Computed values

According to r2SCAN meta-GGA, Ag2CuVTe4 (No. 111) has a mass per unit volume of 5.77 g/cm^3, an energy relative to the most stable decomposition products of 28 meV atom⁻¹ and an atomisation energy per atom of 3.17 eV atom⁻¹.
At the HSE06 hybrid DFT level, NaNbO3 (Fddd) shows a calculated E_gap of 5.11 eV. As measured, NaNbO3 (Pbcm) has a band gap of 3.4 eV (photoconductivity).
At the r²SCANh level, CuPt-ordered In0.5Ga0.5P shows a volume of 22.8 A^3/atom.
At the DFT (PBE) level, Cr(SO4)(OH) (No. 15) shows a maximum local magnetic moment of 2.33 Bohr magnetons, a magnetization of 0.00 T and an energy by which FM order is favored over the best competing order of -32 meV per magnetic atom.
According to r²SCAN+rVV10, PbCuO2 (No. 74) has a net magnetic moment μ of 0.00 μ_B/atom.
At the r²SCAN+rVV10 level, Cs3Fe2O4 (No. 71) shows an E_f of -1.49 eV atom⁻¹.
At the r2SCAN meta-GGA level, NbW8Mo (No. 160) shows a net magnetic moment μ of 0.00 μ_B/atom.
According to r2SCAN meta-GGA, AgBr (P-3m1) has a r2SCAN-calculated ε_inf of 4.96. Experiment gives AgBr (NaCl type, Fm-3m) an electronic permittivity of 4.62.
According to r2SCAN meta-GGA, NaLi2AlF6 (No. 142) has a net magnetic moment μ of 0.00 μ_B/atom.
At the r2SCAN meta-GGA level, LiMnCo4Si2 (No. 141) shows an E_f of -0.35 eV atom⁻¹.
At the r2SCAN meta-GGA level, V5B3C (No. 63) shows a calculated E_gap of 0.00 eV.
According to r2SCAN meta-GGA, LiY2C (No. 164) has a net magnetic moment μ of 0.10 μ_B/atom.
According to r2SCAN meta-GGA, Ru2P (Fm-3m) has a B_0 of 265 GPa.
According to r2SCAN meta-GGA, Y2RuZn3 (No. 11) has a net magnetic moment μ of 0.00 μ_B/atom.
According to r2SCAN meta-GGA, Rb3GdF6 (No. 14) has a volume of 21.2 A^3/atom.
At the r2SCAN meta-GGA level, BaMn(CO3)2 (No. 167) shows a mass per unit volume of 4.02 g/cm^3, an energy relative to the most stable decomposition products of 11 meV atom⁻¹ and an atomisation energy per atom of 5.84 eV atom⁻¹.
According to r2SCAN meta-GGA, CeAu4Bi (F-43m) (remark: the magnetic order is undecided) has a net magnetic moment μ of 0.00 μ_B/atom.
According to r²SCAN linear response, Monte Carlo, double perovskite Ca2CrOsO6 (transition: Curie) has a T_C from linear-response J_ij of 388 K.
At the r2SCAN meta-GGA level, BaCu2S2 (No. 164) shows an E_f of -1.04 eV atom⁻¹.
At the rev-vdW-DF2 level, Ga2SnBr8 (No. 12) shows an E_f of -0.78 eV atom⁻¹.
At the r2SCAN meta-GGA level, ThRuSi (No. 109) shows a mass per unit volume of 9.55 g/cm^3, an atomisation energy per atom of 6.38 eV atom⁻¹ and a density of states at the Fermi level of 0.631 per eV per atom.
At the r²SCAN+rVV10 level, CsAuCl3 (No. 86) shows a volume of 34.1 A^3/atom. In the lab, CsAuCl3 (Fm-3m) shows a volume of 28.61 Å³/atom (diffraction).
According to rev-vdW-DF2, KBiO2 (No. 6) has a volume of 19.0 A^3/atom. In experiments on KBiO2 (C2/c), the volume is 18.92 Å³/atom (diffraction).
According to r2SCAN meta-GGA, Pd5In3 (No. 55) has a net magnetic moment μ of 0.00 μ_B/atom.
According to HSE06 hybrid DFT, Cs2NiSnCl6 (No. 225) has an E_g (HSE06) of 2.61 eV.
At the r2SCAN meta-GGA level, WOs2Rh2 (P63/mmc) shows an E_f of -0.02 eV atom⁻¹.
At the r²SCAN+rVV10 level, K2CaFeO4 (I-4) shows a net magnetic moment μ of 0.00 μ_B/atom.
At the HSE06 hybrid DFT level, RbBa2Nb3O10 (No. 38) shows a calculated E_g (direct) of 3.23 eV.
At the r²SCAN+rVV10 with independent particles and r²SCAN+rVV10's gap, at long wavelengths level, BiCdS2Cl (Pnma) (gap: own, wavelength: 494, thickness: 500) shows a long-wavelength refractive index (IPA) of 2.84 and an IPA birefringence Δn(0) in the static limit of 0.243.
According to r²SCAN+D4, AuAsTe (No. 19) has a mass per unit volume of 8.41 g/cm^3.
At the HSE06+D3 level, PdCl2 (No. 10) shows a calculated E_g (direct) of 2.69 eV, a mass per unit volume of 3.95 g/cm^3 and an energy relative to the most stable decomposition products of 43 meV atom⁻¹. When PdCl2 (phase not stated) is measured, the density is 4 g/cm³ (291 K).
At the r²SCAN+rVV10 level, AgI (Fm-3m) shows a mass per unit volume of 6.97 g/cm^3 and an atomisation energy per atom of 2.57 eV atom⁻¹. Experimentally, AgI (phase not stated) has a cohesive energy of 2.36 eV per atom. Experimentally, AgI (α (hexagonal), P63mc) has a density of 5.683 g/cm³ (303 K).